Calculated properties

Calculations on zinc-blende BeSe (-1.2% axial strain in the [110] direction) with SCAN yield a volume per atom of 17.0 Å³ per atom.
When unstrained ZnSe (F-43m) is measured, the volume is 22.76 Å³/atom (diffraction). Calculations on zinc-blende ZnSe [F-43m] (-1% biaxial strain in the (111) plane) with Stillinger-Weber (force field) yield a volume per atom of 22.5 Å³ per atom.
In experiments on NaCuO2 (C2/m), the volume is 11.45 Å³/atom (diffraction). Calculations on monoclinic NaCuO2 [C2/m, monoclinic] with optB88-vdW yield a volume per atom of 11.9 Å³ per atom.
Measurements on ZnS (P63mc) find a volume of 19.81 Å³/atom (diffraction). With DFT (PBEsol), we obtain for wurtzite ZnS [P63mc] a volume per atom of 19.3 Å³ per atom.
When Os (P63/mmc) at ambient pressure is measured, the volume is 13.98 Å³/atom (diffraction). With DFT (PBE), we obtain for hexagonal close-packed Os (at a pressure of 6 GPa) a volume per atom of 14.1 Å³ per atom.
When KBr (Fm-3m) is measured, the volume is 35.69 Å³/atom (diffraction). With DFT (PBEsol), we obtain for B1 KBr a volume per atom of 34.8 Å³ per atom.
Calculations on InAlPAs [P3m1] (+0.75% biaxial strain in the (0001) plane) with PBE+D3(BJ) yield a volume per atom of 24.6 Å³ per atom.
With DFT (r2SCAN), we obtain for tetragonal W2Si3 [I4/mmm, tetragonal] a volume per atom of 13.7 Å³ per atom.